TaMoAs4 (Cm) by r²SCAN (remark: metallic, and in good metals electrons carry most of the heat) => K/G 1.63, longitudinal sound velocity 5.37 km s⁻¹, transverse elastic wave velocity v_t 3.12 km s⁻¹, average elastic wave velocity v_m 3.46 km s⁻¹, Θ_D 397 K, minimum phonon thermal conductivity 0.96 W/(m K)
CsNa2Si17 (Fd-3m) by r²SCAN (remark: metallic, and in good metals electrons carry most of the heat) => K/G 1.38, longitudinal sound velocity 7.69 km s⁻¹, transverse elastic wave velocity v_t 4.67 km s⁻¹, average elastic wave velocity v_m 5.16 km s⁻¹, Θ_D 565 K, minimum phonon thermal conductivity 1.3 W/(m K) [observed: Debye temperature = 416 K (type-II clathrate, single crystal, single-crystal X-ray diffraction)]
Y2CoIrGa (Imm2) by r²SCAN (remark: metallic, and in good metals electrons carry most of the heat) => K/G 2.63, longitudinal sound velocity 4.41 km s⁻¹, transverse elastic wave velocity v_t 2.21 km s⁻¹, average elastic wave velocity v_m 2.48 km s⁻¹, Θ_D 275 K, minimum phonon thermal conductivity 0.68 W/(m K)
Pd2In2Bi (P4/mbm) by r²SCAN (remark: metallic, and in good metals electrons carry most of the heat) => K/G 3.72, longitudinal sound velocity 3.59 km s⁻¹, transverse elastic wave velocity v_t 1.60 km s⁻¹, average elastic wave velocity v_m 1.80 km s⁻¹, Θ_D 196 K, minimum phonon thermal conductivity 0.51 W/(m K)
BaAuP (Cmcm) by r2SCAN+rVV10 => K/G 2.00, longitudinal sound velocity 3.12 km s⁻¹, transverse elastic wave velocity v_t 1.71 km s⁻¹, average elastic wave velocity v_m 1.91 km s⁻¹, Θ_D 189 K, minimum phonon thermal conductivity 0.40 W/(m K)
Sr3FeN3 (Cmcm) by r²SCAN => K/G 2.14, longitudinal sound velocity 5.10 km s⁻¹, transverse elastic wave velocity v_t 2.74 km s⁻¹, average elastic wave velocity v_m 3.06 km s⁻¹, Θ_D 348 K, minimum phonon thermal conductivity 0.86 W/(m K)
La4Bi2SbN2 (C2/m) by r2SCAN+rVV10 (remark: metallic, and in good metals electrons carry most of the heat) => K/G 2.05, longitudinal sound velocity 3.40 km s⁻¹, transverse elastic wave velocity v_t 1.85 km s⁻¹, average elastic wave velocity v_m 2.06 km s⁻¹, Θ_D 200 K, minimum phonon thermal conductivity 0.42 W/(m K)
RbSm2CuS4 (Cmcm) by r²SCAN => K/G 1.73, longitudinal sound velocity 4.48 km s⁻¹, transverse elastic wave velocity v_t 2.56 km s⁻¹, average elastic wave velocity v_m 2.84 km s⁻¹, Θ_D 291 K, minimum phonon thermal conductivity 0.63 W/(m K)
gallium(III) oxide (Pbcn) by r²SCAN => K/G 2.18, longitudinal sound velocity 7.56 km s⁻¹, transverse elastic wave velocity v_t 4.04 km s⁻¹, average elastic wave velocity v_m 4.51 km s⁻¹, Θ_D 637 K, minimum phonon thermal conductivity 2.0 W/(m K) [observed: Ga2O3 (C2/m): Debye temperature = 562 K (single crystal, from elastic constants measured by resonant ultrasound spectroscopy)]
La4Ni2Ru (I-42d) by r²SCAN (remark: metallic, and in good metals electrons carry most of the heat) => K/G 4.72, longitudinal sound velocity 3.00 km s⁻¹, transverse elastic wave velocity v_t 1.22 km s⁻¹, average elastic wave velocity v_m 1.38 km s⁻¹, Θ_D 140 K, minimum phonon thermal conductivity 0.35 W/(m K)
Hf2Ti2N3 (C2/m) by r²SCAN (remark: metallic, and in good metals electrons carry most of the heat) => K/G 1.68, longitudinal sound velocity 6.52 km s⁻¹, transverse elastic wave velocity v_t 3.76 km s⁻¹, average elastic wave velocity v_m 4.17 km s⁻¹, Θ_D 542 K, minimum phonon thermal conductivity 1.5 W/(m K)
BaInGe2S6 (C2/c) by r2SCAN+rVV10 (remark: metallic, and in good metals electrons carry most of the heat) => K/G 3.09, longitudinal sound velocity 4.15 km s⁻¹, transverse elastic wave velocity v_t 1.97 km s⁻¹, average elastic wave velocity v_m 2.22 km s⁻¹, Θ_D 228 K, minimum phonon thermal conductivity 0.53 W/(m K)
CeB2O4Cl (P-1) by r2SCAN+U => K/G 2.19, longitudinal sound velocity 5.61 km s⁻¹, transverse elastic wave velocity v_t 2.99 km s⁻¹, average elastic wave velocity v_m 3.34 km s⁻¹, Θ_D 419 K, minimum phonon thermal conductivity 1.1 W/(m K)
Sr5SbP2 (I4/mcm) by r2SCAN+rVV10 => K/G 1.34, longitudinal sound velocity 4.31 km s⁻¹, transverse elastic wave velocity v_t 2.64 km s⁻¹, average elastic wave velocity v_m 2.91 km s⁻¹, Θ_D 273 K, minimum phonon thermal conductivity 0.53 W/(m K)
Ni2Pd4P3 (Amm2) by r²SCAN (remark: metallic, and in good metals electrons carry most of the heat) => K/G 5.73, longitudinal sound velocity 4.70 km s⁻¹, transverse elastic wave velocity v_t 1.77 km s⁻¹, average elastic wave velocity v_m 2.01 km s⁻¹, Θ_D 253 K, minimum phonon thermal conductivity 0.82 W/(m K)
diamminedichloroplatinum (P-1) by r2SCAN+rVV10 => K/G 2.30, longitudinal sound velocity 2.82 km s⁻¹, transverse elastic wave velocity v_t 1.48 km s⁻¹, average elastic wave velocity v_m 1.65 km s⁻¹, Θ_D 219 K, minimum phonon thermal conductivity 0.64 W/(m K)
U4RhGa12 (Im-3m) by r²SCAN (remark: metallic, and in good metals electrons carry most of the heat) => K/G 1.35, longitudinal sound velocity 4.46 km s⁻¹, transverse elastic wave velocity v_t 2.72 km s⁻¹, average elastic wave velocity v_m 3.00 km s⁻¹, Θ_D 337 K, minimum phonon thermal conductivity 0.78 W/(m K)
AgIn4Ga (I4/mcm) by r²SCAN (remark: metallic, and in good metals electrons carry most of the heat) => K/G 11.7, longitudinal sound velocity 2.72 km s⁻¹, transverse elastic wave velocity v_t 0.75 km s⁻¹, average elastic wave velocity v_m 0.86 km s⁻¹, Θ_D 89 K, minimum phonon thermal conductivity 0.29 W/(m K)
Nb3NiSi3 (C2/m) by r²SCAN (remark: metallic, and in good metals electrons carry most of the heat) => K/G 1.96, longitudinal sound velocity 7.12 km s⁻¹, transverse elastic wave velocity v_t 3.92 km s⁻¹, average elastic wave velocity v_m 4.37 km s⁻¹, Θ_D 534 K, minimum phonon thermal conductivity 1.4 W/(m K)
orthorhombic Ba(H2PO4)2 by r²SCAN => K/G 2.17, longitudinal sound velocity 4.43 km s⁻¹, transverse elastic wave velocity v_t 2.37 km s⁻¹, average elastic wave velocity v_m 2.64 km s⁻¹, Θ_D 349 K, minimum phonon thermal conductivity 1.0 W/(m K)
ThCr2B6 (Immm) by r²SCAN (remark: metallic, and in good metals electrons carry most of the heat) => K/G 1.14, longitudinal sound velocity 8.38 km s⁻¹, transverse elastic wave velocity v_t 5.33 km s⁻¹, average elastic wave velocity v_m 5.86 km s⁻¹, Θ_D 825 K, minimum phonon thermal conductivity 2.4 W/(m K)
NbPd2Pt3 (P21/m) by r²SCAN (remark: metallic, and in good metals electrons carry most of the heat) => K/G 2.60, longitudinal sound velocity 4.78 km s⁻¹, transverse elastic wave velocity v_t 2.41 km s⁻¹, average elastic wave velocity v_m 2.70 km s⁻¹, Θ_D 324 K, minimum phonon thermal conductivity 0.86 W/(m K)
Ti4CP2 (Pbam) by r²SCAN (remark: metallic, and in good metals electrons carry most of the heat) => K/G 1.77, longitudinal sound velocity 7.94 km s⁻¹, transverse elastic wave velocity v_t 4.51 km s⁻¹, average elastic wave velocity v_m 5.01 km s⁻¹, Θ_D 615 K, minimum phonon thermal conductivity 1.6 W/(m K)
TbFeSi (P4/nmm) by r²SCAN (remark: metallic, and in good metals electrons carry most of the heat) => K/G 1.92, longitudinal sound velocity 4.63 km s⁻¹, transverse elastic wave velocity v_t 2.57 km s⁻¹, average elastic wave velocity v_m 2.86 km s⁻¹, Θ_D 323 K, minimum phonon thermal conductivity 0.78 W/(m K)
monoclinic SiAs (C2/m) by r2SCAN+rVV10 => K/G 1.43, longitudinal sound velocity 4.13 km s⁻¹, transverse elastic wave velocity v_t 2.49 km s⁻¹, average elastic wave velocity v_m 2.75 km s⁻¹, Θ_D 288 K, minimum phonon thermal conductivity 0.63 W/(m K)
CuFeV2O7 (C2) by r2SCAN+U => K/G 3.01, longitudinal sound velocity 6.25 km s⁻¹, transverse elastic wave velocity v_t 3.00 km s⁻¹, average elastic wave velocity v_m 3.37 km s⁻¹, Θ_D 438 K, minimum phonon thermal conductivity 1.3 W/(m K)
PtZn7 (Fm-3m) by r²SCAN (remark: metallic, and in good metals electrons carry most of the heat) => K/G 3.10, longitudinal sound velocity 4.24 km s⁻¹, transverse elastic wave velocity v_t 2.01 km s⁻¹, average elastic wave velocity v_m 2.27 km s⁻¹, Θ_D 280 K, minimum phonon thermal conductivity 0.79 W/(m K)
Y3BiO7 (P-1) by r²SCAN => K/G 1.99, longitudinal sound velocity 6.27 km s⁻¹, transverse elastic wave velocity v_t 3.44 km s⁻¹, average elastic wave velocity v_m 3.84 km s⁻¹, Θ_D 476 K, minimum phonon thermal conductivity 1.3 W/(m K)
VIr2Al8 (Immm) by r²SCAN (remark: metallic, and in good metals electrons carry most of the heat) => K/G 1.48, longitudinal sound velocity 6.62 km s⁻¹, transverse elastic wave velocity v_t 3.95 km s⁻¹, average elastic wave velocity v_m 4.37 km s⁻¹, Θ_D 528 K, minimum phonon thermal conductivity 1.3 W/(m K)
Sr4Hf3SnO12 (P-1) by r²SCAN => K/G 1.77, longitudinal sound velocity 6.31 km s⁻¹, transverse elastic wave velocity v_t 3.58 km s⁻¹, average elastic wave velocity v_m 3.98 km s⁻¹, Θ_D 497 K, minimum phonon thermal conductivity 1.3 W/(m K)
Mn3Nb6O11 (P-3m1) by r2SCAN+U => K/G 2.55, longitudinal sound velocity 6.99 km s⁻¹, transverse elastic wave velocity v_t 3.55 km s⁻¹, average elastic wave velocity v_m 3.98 km s⁻¹, Θ_D 514 K, minimum phonon thermal conductivity 1.5 W/(m K)
Ni2VTe3 (P21/m) by r2SCAN+rVV10 (remark: metallic, and in good metals electrons carry most of the heat) => K/G 1.68, longitudinal sound velocity 2.97 km s⁻¹, transverse elastic wave velocity v_t 1.71 km s⁻¹, average elastic wave velocity v_m 1.90 km s⁻¹, Θ_D 202 K, minimum phonon thermal conductivity 0.45 W/(m K)